In3P2As [Pmm2] was studied in GFN1-xTB (tight binding), where its elastic Debye temperature equals 220.3 K.

Within LDA, orthorhombic FePt₂ [Immm, No. 71] (remark: doubtful: it includes the strain energy of another functional's geometry) is found to have a formation energy of -0.1 eV/atom.

Experimentally, MgSiN2 (Pna21) has a smallest direct gap of 6.35 eV (film, optical transmittance). Within HSE, orthorhombic magnesium silicon nitride (+2.25% (100) biaxial strain) is found to have a computed smallest direct gap of 5.657 eV.

Within PET-OMAD-S (machine-learned potential), trigonal HgZn₃Te₄ [P3m1, No. 156] is found to have an elastic constant C44 of 16.06 GPa, a Poisson's ratio (Hill average) of 0.321, a longitudinal speed of sound in a polycrystal of 3.328 km/s, a transverse speed of sound in a polycrystal of 1.709 km/s and an elastic Debye temperature of 184.2 K.

rhombohedral TaWMoC₃ [R3, No. 146] was studied in PBEsol+DMFT, where its largest lasting moment of a d shell in the paramagnet equals 0.101 μB, its largest instantaneous moment of a d shell equals 1.705 μB and its mass enhancement of the quasiparticles equals 1.025.

Within SevenNet-l3i5 (machine-learned potential), monoclinic GaAlB₂N₄ [Cm, No. 8] (-0.8% (100) biaxial strain) is found to have an energy relative to the unstrained cell of 1.872 meV/atom and a mean in-plane stress, positive in tension of -4.507 GPa.

tetragonal Al₃PTe₂ [I4/mmm, No. 139] was studied in HSE (remark: doubtful: it relaxed to a cell whose proportions differ from the given one's by over 8%), where its formation energy equals -0.3 eV/atom.

Within r²SCAN, orthorhombic MgIn₃ [Fmmm, No. 69] is found to have a density of states within about 0.4 eV of the Fermi level of 0.383 states/eV per atom and a highest zone-centre vibration of the computed cell of 167.8 cm⁻¹.

Within GGA-PBEsol, Pt4AlGe3 [Pm] is found to have a mean distance from Ge to its 6 nearest neighbours of 2.576 Å and a mean distance from Al to its 6 nearest neighbours of 2.562 Å.

Within mBJ, GaAsO4 [Cmmm] is found to have a mean electron effective mass of 0.32 m_e.

Within HSE, triclinic PbTiSe₃ [P-1, No. 2] is found to have a formation energy of -0.9 eV/atom.

Measurements on unstrained LiTaO3 (R3c) find a volume of 10.56 Å³/atom (diffraction). ferroelectric lithium tantalate (-0.8% (10-10) biaxial strain) was studied in r²SCAN, where its volume equals 10 Å³/atom.

monoclinic Sr₂Ca₂Mg₂Sb₃As [Cm, No. 8] was studied in r²SCAN, where its hole mass (harmonic mean over directions) equals 0.403 m_e and its highest zone-centre vibration of the computed cell equals 269.2 cm⁻¹.

Within HSE, monoclinic HfSn₂PtS₈ [C2/m, No. 12] (+1.5% (100) biaxial strain) is found to have a lattice constant a of 12.43 Å, a lattice constant b of 7.496 Å, a lattice constant c of 7.232 Å, a density of 5.186 g/cm³, a mean distance to the nearest neighbour of 2.457 Å and a shortest distance from Sn to its first shell of neighbours of 2.551 Å.

Within r2SCAN+D3(BJ), monoclinic Zr₃S₂Se₂Te₂ [C2/m, No. 12] is found to have a density of states within about 0.4 eV of the Fermi level of 0.170 states/eV per atom and a highest zone-centre vibration of the computed cell of 314.2 cm⁻¹.

Within SevenNet-0 (machine-learned potential), orthorhombic Mn₃Mo [Immm, No. 71] (remark: doubtful: it relaxed to a cell whose proportions differ from the given one's by over 8%) is found to have a formation energy of 0.0 eV/atom.

Within r²SCAN, Cd2HgSe3 [P-4m2] is found to have a volume of 29 Å³/atom.

cubic HgLaScCd [F-43m, No. 216] was studied in r²SCAN, where its formation energy equals -0.4 eV/atom.

Within PET-OMAD-S (machine-learned potential), rhombohedral In₄Ga₃N₇ [R3m, No. 160] is found to have a shear modulus (Hill average) of 63.81 GPa, a Young's modulus (Hill average) of 167.1 GPa, an elastic constant C11 of 241.2 GPa, an elastic constant C12 of 97.97 GPa, an elastic constant C13 of 84.82 GPa and an elastic constant C33 of 297.7 GPa.

Within PET-OMat-S (machine-learned potential), tetragonal V₂Pd₃ [I4/mmm, No. 139] is found to have a shear modulus (Hill average) of 77.92 GPa, a Young's modulus (Hill average) of 203.9 GPa, an elastic constant C11 of 328.6 GPa, an elastic constant C12 of 76.66 GPa, an elastic constant C13 of 126.7 GPa and an elastic constant C33 of 279.9 GPa.

Within WC, tetragonal Pt₄Pd₃Si [I4/mmm, No. 139] is found to have a density of states within about 0.2 eV of the Fermi level of 1.011 states/eV per atom.

CdAgCu [I4mm] was studied in r²SCAN, where its phonon-limited resistivity at 300 K equals 5 μΩ cm.

monoclinic Sr₂Sc₂O₅ [C2/m, No. 12] was studied in r²SCAN, where its volume equals 15 Å³/atom.

orthorhombic HfIrPtAu [Pmmm, No. 47] was studied in GGA-PBEsol, where its volume equals 16 Å³/atom.